Calculations on MgSr₅ (P6̄2m) with HISS+SOC (remark: doubtful: the average over energy may be far from the value at the Fermi level itself, and can even change the other way) yield a D(E) averaged from about 0.2 eV below to about 0.2 eV above E_F of 0.719 states/eV per atom. Calculations on hexagonal La2O3 (P-3m1) with r2SCAN meta-GGA (remark: without LO-TO splitting) yield a top zone-centre optical mode of 442 1/cm. Measurements on La2O3 (P-3m1) find a highest zone-centre phonon of 408 cm⁻¹ (single crystal, Raman spectroscopy). With mTASK, we obtain for scandium tantalate (P2₁/c) an electron band mass of 0.72 m_0. With vdW-DF2, we obtain for HfAu2In (Fm-3m) (remark: doubtful) a mean magnitude of the group velocity on the Fermi surface of 7.032 10⁵ m/s.